DFT results

cadmium pyroarsenate (Cd2As2O7) [P-1] by rSCAN => electron effective mass m* 0.30 m0
SrPdAs [P-6m2], at the lattice parameters of BaPdAs by DFT-r2SCAN => near-Fermi-level density of states (DOS, window half-width ≈ 0.2 eV) 0.452 states/eV per atom, average electron speed at the Fermi level 6.318 10⁵ m/s, Hill-averaged shear modulus G_H 23.61 GPa, VRH-averaged elastic modulus E 60.67 GPa, stiffness matrix element C11 106.7 GPa, stiffness matrix element C12 54.48 GPa
InAl2P3 [C2/m], at 0.5 GPa by optB86b-vdW => calculated band gap E_g 0.56 eV
AlB2-type tantalum diboride [P6/mmm] by MS2 => cell volume per atom 9.0 Å3/atom [experimental value: volume = 8.81 Å³/atom (diffraction)]